{"formula": "Ti3Sn intermetallic", "sg": "Pm-3m", "xc": "MACE-MPA-0 (machine-learned potential)", "average volume per atom [Å³/atom]": 18.0}
{"formula": "hafnium niobium sulfide HfNbS4", "sg": "P2/m", "xc": "optB88-vdW", "average volume per atom [Å³/atom]": 20.9}
{"formula": "Mg2Cd3S5", "sg": "I-4m2", "xc": "HSE", "average volume per atom [Å³/atom]": 24.3}
{"formula": "carbon dioxide", "sg": "Pnma", "xc": "LDA", "average volume per atom [Å³/atom]": 12.4, "experiment": "CO2 (Pa-3): volume = 14.82 Å³/atom (150 K, diffraction)"}
{"formula": "half-Heusler NiMnSb", "sg": "F-43m", "xc": "LDA", "average volume per atom [Å³/atom]": 15.8, "experiment": "volume = 17.23 Å³/atom (diffraction)"}
{"formula": "Fe4Co3 intermetallic", "sg": "I4/mmm", "xc": "SevenNet-0 (machine-learned potential)", "average volume per atom [Å³/atom]": 11.5}
{"formula": "C4H10F4GeS2", "sg": "P21/c", "xc": "r²SCAN+rVV10+SOC", "average volume per atom [Å³/atom]": 9.8, "experiment": "volume = 10.28 Å³/atom (120 K, diffraction)"}
{"formula": "MnFe", "sg": "Cmmm", "case": "+1.2% biaxial strain in the (010) plane", "xc": "MEAM (force field)", "average volume per atom [Å³/atom]": 12.2}
{"formula": "barium strontium zirconium oxide BaSrZr2O6", "sg": "R3m", "case": "at p = 5 GPa", "xc": "r²SCAN", "average volume per atom [Å³/atom]": 14.2}
{"formula": "Ta8Ru3Mg", "sg": "P4/mmm", "xc": "MACE-MPA-0 (machine-learned potential)", "average volume per atom [Å³/atom]": 17.3}
{"formula": "ordered Ru2Si0.5Ge0.5", "sg": "Pmc21", "xc": "r²SCAN", "average volume per atom [Å³/atom]": 13.4}
{"formula": "hafnium zirconium niobium oxide Hf2ZrNbO8", "sg": "P-42m", "xc": "r²SCAN", "average volume per atom [Å³/atom]": 11.0}
{"formula": "MgZrRhIn", "sg": "F-43m", "xc": "HSE", "average volume per atom [Å³/atom]": 17.8}
{"formula": "Ca6SnSiO2", "sg": "P4/mmm", "case": "biaxially strained by -1.2% in the (110) plane", "xc": "GGA-PBEsol", "average volume per atom [Å³/atom]": 20.7}
{"formula": "mercury aluminum telluride HgAl2Te4", "sg": "P-42m", "xc": "mBEEF", "average volume per atom [Å³/atom]": 33.0}
{"formula": "La2SbTe", "sg": "Fd-3m", "xc": "PET-MAD-S 1.6 (machine-learned potential)", "average volume per atom [Å³/atom]": 34.6}
{"formula": "chromium selenide Cr3Se4", "sg": "P-1", "case": "biaxially strained by +3% in the (001) plane", "xc": "PET-OMat-S (machine-learned potential)", "remark": "doubtful", "average volume per atom [Å³/atom]": 20.8}
{"formula": "Ba3Be3As2PH3", "sg": "R3", "xc": "r²SCAN", "average volume per atom [Å³/atom]": 18.1}
{"formula": "Ga3AlAs3Sb", "sg": "R3m", "case": "biaxially strained by +1.2% in the (0001) plane", "xc": "GGA-PBEsol", "average volume per atom [Å³/atom]": 24.7}
{"formula": "iron germanide Fe3Ge", "sg": "Pm-3m", "xc": "r²SCAN", "remark": "doubtful", "average volume per atom [Å³/atom]": 12.4, "experiment": "Fe3Ge (P63/mmc): volume = 12.21 Å³/atom (diffraction)"}
{"formula": "K2TeBrCl5", "sg": "I4mm", "xc": "GGA-PBEsol", "average volume per atom [Å³/atom]": 28.9}
{"formula": "Ga2Al2NSb3", "sg": "C2", "xc": "MACE-MPA-0 (machine-learned potential)", "average volume per atom [Å³/atom]": 23.7}
{"formula": "TaMo2Si3C6", "sg": "P3m1", "xc": "PET-OMat-S (machine-learned potential)", "average volume per atom [Å³/atom]": 11.9}
{"formula": "lutetium indium nitride Lu3InN2", "sg": "P63/mmc", "xc": "GGA-PBEsol", "average volume per atom [Å³/atom]": 16.9}